Simulation summary

Bi2CaSrO6 [R3, rhombohedral] (under biaxial strain of -2.25% in the (10-10) plane) was studied in PBEsol+D3(BJ), where its calculated direct gap Eg,dir equals 2.412 eV.

AlIn3P4 [I-42m, tetragonal] (at the lattice parameters of In3AlAs4) was studied in r²SCAN, where its calculated direct gap Eg,dir equals 1.005 eV. As measured, AlIn3P4 (alloy, P63mc) has a band gap of 2.05 eV (nanostructure, 300 K, cathodoluminescence).